Calculated properties

According to r²SCAN, triclinic MnNaAsPO7 (P1, no. 1) has a density of 3.87 g/cm³, an energy above competing phases of 10 meV/atom and a cohesive energy of 4.76 eV/atom.
According to r²SCAN, tetragonal Co5Ce2P3 (P-4m2, no. 115) has a formation energy of -0.84 eV per atom.
At the r2SCAN+U level, FeRhF6 (R-3) shows an energy above competing phases of 22 meV/atom.
At the r2SCAN+U fit to orders level, tetragonal SnFeF5 (I4, no. 79) (transition: Néel) shows a Curie-Weiss temperature by the fit to orders of -195 K.
At the r2SCAN+U level, tetragonal WVO5 (P4/n, no. 85) shows a formation energy of -2.27 eV per atom.
At the r²SCAN level, tetragonal SnBeK2Te4 (I-42m, no. 121) shows a formation energy of -0.72 eV per atom.
According to GGA-PBE, orthorhombic GaIrZr (Pnma, no. 62) has a formation energy of -0.81 eV per atom.
According to GGA-PBE, monoclinic NaCuO2 (sodium cuprate(III)) (C2/m, no. 12) has a volume of 12.2 Å³ per atom. As measured, it has a volume of 11.44 Å³/atom (diffraction).